DFT results

Sr3In2O5Se in P4/mmm by HSE06 → computed energy gap 2.0 eV
YRu<sub>3</sub>AlSb in P-6m2, No. 187 by HSEsol → computed energy gap 0.0 eV
Ba2Ca2Cd2AsPBi2 in Cm by HSE06 → computed energy gap 0.8 eV
PbGeP<sub>2</sub> in I-42d, No. 122, lattice fixed to that of CdGeP<sub>2</sub> by optB88-vdW → computed energy gap 0.0 eV
AuPd<sub>2</sub>CuSn<sub>2</sub> in P3m1, No. 156, under uniaxial strain of +1% in the [1-100] direction, other dimensions fixed by WC → computed energy gap 0.0 eV
Ga2AlB2As5 in Cm, Cm order with 50% unlike pairs by revPBE0 → computed energy gap 2.0 eV
VMo<sub>2</sub>TaO<sub>8</sub> in P3m1, No. 156 by r2SCAN-L → computed energy gap 0.0 eV
HfPdNiAl in P-3m1 by optPBE-vdW → computed energy gap 0.0 eV
TaTi<sub>2</sub>S<sub>2</sub>Se<sub>4</sub> in Cm, No. 8, -1% (001) biaxial strain by HSEsol → computed energy gap 0.0 eV
C<sub>34</sub>H<sub>16</sub> in P2<sub>1</sub>/c, No. 14 by PBEsol+D3(BJ) → computed energy gap 1.5 eV
Li<sub>2</sub>CdSiS<sub>2</sub>Se<sub>2</sub> in Cc, No. 9 by HSE06 → computed energy gap 3.1 eV
Zr<sub>2</sub>NbRh<sub>2</sub> in Immm, No. 71 by HISS → computed energy gap 0.0 eV
Ca<sub>3</sub>AlNSb<sub>2</sub> in Immm, No. 71 by M06-SX → computed energy gap 0.0 eV
SiH<sub>4</sub> in I-43m, No. 217, -1.6% (111) biaxial strain by HSE06+D3 → computed energy gap 8.2 eV
CaCO<sub>3</sub> in Pmmn, No. 59, lattice fixed to that of SrCO<sub>3</sub> by HSE06 → computed energy gap 6.0 eV
TaNb<sub>2</sub>Cr<sub>2</sub>N<sub>5</sub> in Imm2, No. 44, under an applied pressure of 15 GPa by HISS → computed energy gap 0.0 eV
A15 Mo3Pt in Pm-3n, at 5 GPa by HSE12s → computed energy gap 0.0 eV [experimental value: Mo3Pt (A15, Pm-3n) at ambient pressure: band gap = 0 eV (a metal, no gap)]
CdWN<sub>2</sub> in P6<sub>3</sub>/mmc, No. 194, lattice fixed to that of ZnWN<sub>2</sub> by HSE06 → computed energy gap 1.1 eV
Ba<sub>4</sub>C<sub>2</sub>N<sub>4</sub>Br<sub>2</sub>ICl in P1, No. 1 by r²SCAN → computed energy gap 4.2 eV
Sb2Se2Te in R-3m by rVV10 (remark: doubtful: the gap is so narrow that the bands may be crossed or inverted) → computed energy gap 0.1 eV
Cs5CoSeO2 in P4/mmm by r²SCAN → computed energy gap 0.5 eV
BiS<sub>2</sub> in C2/m, No. 12, under an applied pressure of 4 GPa by LMBJ → computed energy gap 1.7 eV [experimental value: BiS2 (monoclinic high-pressure phase, C2/m): band gap = 1.1 eV (powder, UV-Vis-NIR spectroscopy)]
C<sub>4</sub>H<sub>8</sub>N<sub>2</sub>OS in P2<sub>1</sub>/c, No. 14, under an applied pressure of 4 GPa by sX-LDA → computed energy gap 3.5 eV
K2UF6 in P-62m by r²SCAN → computed energy gap 1.0 eV